With HSE06+D3, we obtain for I$_{3}$S$_{2}$SbSn$_{2}$ [No. 36] a net magnetization of 0.0 Bohr magnetons per atom.
With r2SCAN+rVV10, we obtain for tetragonal InTe$_{2}$Tl (temperature: 300) a LTC in the direction of easiest heat flow at 300 K from the phonon Boltzmann equation at the r2SCAN level of 1.00 W/mK, a directionally averaged lattice thermal conductivity κ$_{l}$ at 300 K for a monoisotopic composition (Peierls–Boltzmann equation, r2SCAN) of 0.54 W/mK, a Γ$_{4ph}$/Γ$_{total}$ of heat-carrying phonons at 300 K (r2SCAN, BTE) of 28.9 %, a phonon MFP at 50% of cumulative κ$_{L}$ at 300 K from the Boltzmann transport equation with r2SCAN of 3.8 nm, a r2SCAN phonon thermal conductivity in the a direction at 300 K from Boltzmann transport theory of 0.31 W/mK and a BTE-calculated b-direction phonon thermal conductivity κ$_{ph}$ at 300 K in r2SCAN of 0.31 W/mK. As measured, it has a thermal conductivity of 0.5 W/(m K) (295 K).
Calculations on B$_{3}$NiW$_{3}$ [No. 63] with r2SCAN yield an enthalpy of formation of -0.4 eV per atom.
With r2SCAN, we obtain for FeMn$_{4}$N$_{6}$Zn [No. 12] a largest atomic magnetic moment of 3.30 μ_B, a μ_0M_s of 0.00 T, an absolute value of the spin polarization at E$_{F}$ of 0.00 % and a FM stabilisation energy against the most favourable competing order of -60 meV per magnetic atom.